Calculated properties

Task: estimate the HSE06 hybrid DFT result for In5PAs3Sb (space group Cm, #8).
Answer: calculated band-gap energy 0.38 eV

Task: estimate the rSCAN result for BaSrHf2O6 (space group P4/mmm, #123).
Answer: CBM effective mass 0.48 m_0

Task: estimate the PBE+D3(BJ) result for wurtzite ZnTe.
Answer: cell volume per atom 28.2 A^3/atom
Measurements on it find a volume of 27.59 Å³/atom (diffraction).

Task: estimate the PET-OMAD-S (machine-learned potential) result for CsAu3NI (space group P3m1, #156).
Answer: incompressibility 15 GPa

Task: estimate the PET-OMAD-S (machine-learned potential) result for ScInAlN3 (space group P-3m1) (P-3m1 order with 17% unlike pairs).
Answer: elastic modulus C44 115.2 GPa, frequency of the highest optical mode at Γ in the computed cell 676.4 1/cm, E − E(P-3m1 order, 33% unlike pairs) -8.586 meV atom⁻¹, Poisson's ratio from the Hill-averaged bulk and shear moduli 0.234, aggregate compressional wave velocity VP 7.935 km/s and transverse acoustic velocity vT in polycrystalline form 4.675 km/s

Task: estimate the EAM (force field) result for TaPt3 (space group Pmmn, #59) ((001) plane strained biaxially by -1%).
Answer: cell volume per atom 16.0 A^3/atom
When unstrained TaPt3 (Pmmn) is measured, the volume is 15.39 Å³/atom (diffraction).

Task: estimate the DFT (PBE) result for Hf2ZrTiO8 (space group P-42m, #111) (remark: doubtful).
Answer: CBM effective mass 2.03 m_0

Task: estimate the DFT (PBEsol) result for MgSnP2 (space group R3m).
Answer: formation enthalpy -0.22 eV/atom

Task: estimate the DFT (PBEsol) result for Ba2SnTiO6 (space group Amm2, #38) (+1% axial strain in the [001] direction).
Answer: CBM effective mass 0.44 m_0

Task: estimate the r2SCAN+rVV10 result for alpha-GeTe.
Answer: incompressibility 37 GPa
As measured, GeTe (R3m) has a bulk modulus of 49.9 GPa.

Task: estimate the DFT (PBEsol) result for Mg3Mn4O7 (space group Immm, #71) ((100) plane strained biaxially by -2.4%).
Answer: a 3.104 angstrom, b 4.158 angstrom, c 20.97 angstrom, mass density 4.965 g/cm³, ⟨dNN⟩ 2.080 angstrom and shortest center-to-vertex distance in the Mg coordination polyhedron 2.079 angstrom

Task: estimate the PET-OMat-S (machine-learned potential) result for WMoN2 (space group Imm2, #44) ((001) plane strained biaxially by +3.6%).
Answer: total energy per atom referenced to zero strain 50.78 meV atom⁻¹ and mean in-plane stress (negative in compression) 21.43 GPa

Task: estimate the r2SCAN+rVV10 result for Ge2OF2 (space group C2/m, #12) (-1.5% biaxial strain parallel to (001), zero out-of-plane strain).
Answer: total energy per atom referenced to zero strain 1.965 meV atom⁻¹ and mean in-plane stress (negative in compression) -0.806 GPa

Q: What does MACE-MPA-0+D3(BJ) (machine-learned potential) give for Zn3InScO6 (space group R3m, #160)?
A: The incompressibility is 139 GPa.

Q: What does DFT (PBEsol) give for WRuO4 (space group Cmmm, #65)?
A: The distance from ruthenium to the furthest atom in its first coordination sphere is 2.013 angstrom.

Q: What does DFT (PBEsol) give for BiVO4 (space group P4/nbm, #125) (+1.6% axial strain in the [100] direction)?
A: The c is 4.772 angstrom, the mass density is 7.147 g/cm³, the ⟨dNN⟩ is 1.848 angstrom, the shortest center-to-vertex distance in the Bi coordination polyhedron is 2.431 angstrom, the distance from bismuth to the furthest atom in its first coordination sphere is 2.470 angstrom and the mean lateral strain ε_lat is -0.503 %.
Measurements on unstrained BiVO4 (pucherite, Pbcn) find a density of 6.57 g/cm³.